[PET-OMat-S (machine-learned potential)] Co1 Nb3 Ni4 Si4 [Pm, No. 6] (remark: without LO-TO splitting): highest zone-center phonon frequency = 439 cm-1
[PBE] Bi1 Ge1 Sb1 Te4, free-standing 2D crystal, uniaxial strain of +1.5% parallel to the shortest primitive vector: electron affinity = 4.3 eV
[optB88-vdW] Co3 W1 [Pm-3m, No. 221]: volume = 12 Å³/atom; vs observed: Co3 W1 (P63/mmc): volume 11.69 Å³/atom (diffraction)
[PET-OMat-S (machine-learned potential)] ordered AlAs0.625Sb0.375 [Cm, No. 8]: volume = 26 Å³/atom
[PBE] CsOs2O6 [Fd-3m]: density of states within about 0.4 eV of the Fermi level = 0.626 states/eV per atom
[PBEsol] ordered Hf0.25Zr0.75N [R-3m, No. 166], -1.5% uniaxial strain parallel to [0001] (remark: doubtful): energy relative to the unstrained cell = 2.962 meV/atom
[vdW-DF-cx] bcc In: volume = 26 Å³/atom; vs observed: In (I4/mmm): volume 26.14 Å³/atom (diffraction)
[r²SCAN+D3(BJ)] Pt3 S1 Se7 Ti1 [Pm, No. 6], external pressure of 2 GPa: density of states within about 0.4 eV of the Fermi level = 0.197 states/eV per atom
[r²SCAN] LaIn2N3 [P-3m1] (remark: doubtful): hole mass (harmonic mean over directions) = 0.642 m_e
[LDA] Ni1 Sb1 Se3 [C2/m, No. 12], external pressure of 4.5 GPa: volume = 20 Å³/atom
[PW91] Cd4SSeTe2 [P2/m]: density of states within about 0.2 eV of the Fermi level = 0.270 states/eV per atom
[MACE-MPA-0 (machine-learned potential)] Co1 Fe1 Mn1 Pd1 [P4mm, No. 99]: shear modulus (Hill average) = 52.51 GPa, Young's modulus (Hill average) = 139.3 GPa, Poisson's ratio (Hill average) = 0.326